DFT-PBEsol gives AuCd2Sn (F-43m) a heat of formation of 0.05 eV/atom.
Measurements on unstrained SnO2 (rutile, P42/mnm) find a band gap of 3.7 eV (0 K). HSE03 gives rutile SnO2 (P42/mnm) (-1.5% biaxial strain in the (001) plane, other dimensions held) a calculated smallest valence-to-conduction band gap at the same k-point of 2.819 eV.
DFT-PBE predicts that rocksalt AsSc has a DOS within ~0.2 eV of EF of 0.135 states/eV per atom, a ħω_p (directional average) of 2.899 eV and a mean ρ0 × λ over crystal directions of 41.46 10⁻¹⁶ Ω m².
DFT-PBEsol gives D022 Al3Nb (remark: doubtful) a resistivity ρ at 300 K of 21.2 μΩ-cm.
Experiment gives GeO2 (rutile, P42/mnm) a highest zone-centre phonon of 870 cm⁻¹ (single crystal, nonpolarized backscattering Raman). PET-OMAD-S (machine-learned potential) gives beta-cristobalite-type GeO2 (I-42d) (remark: without LO-TO splitting) a highest Γ-point phonon frequency of 890 cm-1.
BLYP gives AlB2N2P (P3m1) (-3% biaxial strain in the (0001) plane, other dimensions held) (remark: doubtful: so small a gap may close between the k-points) a calculated band gap of 0.08 eV.
Measurements on CdTe (F-43m) at ambient pressure find an electron mass of 0.11 m_e (298 K). DFT (LDA) predicts that zincblende CdTe (F-43m) (at 2 GPa) has a me* of 0.06 m₀.
Experiment gives unstrained C2PdRb2 (P-3m1) a highest zone-centre phonon of 1842 cm⁻¹ (powder, Raman). DFT-PBEsol predicts that C2PdRb2 (P-3m1) (on the lattice of K2PdC2) (remark: without LO-TO splitting) has a highest Γ-point phonon frequency of 1850 cm-1.
optB86b-vdW gives cubic F6GeRb2 (Fm-3m) (remark: doubtful: it includes the strain energy of another functional's geometry) a heat of formation of -2.87 eV/atom.
RPBE gives C2VW (P-6m2) a DOS within ~0.2 eV of EF of 0.509 states/eV per atom and an avg. Fermi velocity vF of 4.725 10⁵ m/s.
As measured, OSr (Fm-3m) at ambient pressure has a band gap of 5.8 eV. HSE06@PBE predicts that rocksalt OSr (at 6 GPa) has a calculated band gap of 5.00 eV.
DFT-PBEsol gives NaS2Ti (R-3m) (remark: doubtful) a resistivity ρ at 300 K of 160.2 μΩ-cm.
In experiments on unstrained MgSe (rock salt, Fm-3m), the electronic permittivity is 5.9 and the refractive index is 2.44 (at 589 nm). DFT-PBEsol predicts that rock-salt MgSe (Fm-3m) (+3.6% shear strain between [110] and [001]) has a lowest optical-branch frequency at the BZ center (negative for an imaginary mode) of 188.7 cm-1, a mean clamped-ion dielectric constant of 6.720 and a directionally averaged long-wavelength refractive index of 2.592.
DFT-PBEsol predicts that B32 AlLi (+2% uniaxial strain along [110]) has a volume of 15.9 Å^3/atom.
Experimentally, C (P63/mmc) has a band gap of 0.0 eV (graphite, 0 K). DFT-HSE06 predicts that graphite (C) (P63/mmc) has a calculated band gap of 0.00 eV.
PET-OMAD-S (machine-learned potential) gives AsBa2Cl (R-3m) a compression modulus of 27 GPa.